Calculated properties

PdCo3Ge2Si2 (space group Pm)
functional: SevenNet-0 (machine-learned potential)
volume: 13 Å³/atom

wurtzite ZnSe (space group P63mc, hexagonal), biaxial ε∥ = -0.75%, (0001) plane
functional: GGA-PBEsol
volume: 22 Å³/atom
measured: unstrained ZnSe (P63mc): volume = 22.39 Å³/atom (diffraction)

Co3NiSi4 (space group R3), +1.5% biaxial strain in the (0001) plane
functional: WC
volume: 11 Å³/atom

Mn2NiAuSb2 (space group R3m, rhombohedral)
functional: PET-OMat-S (machine-learned potential)
volume: 20 Å³/atom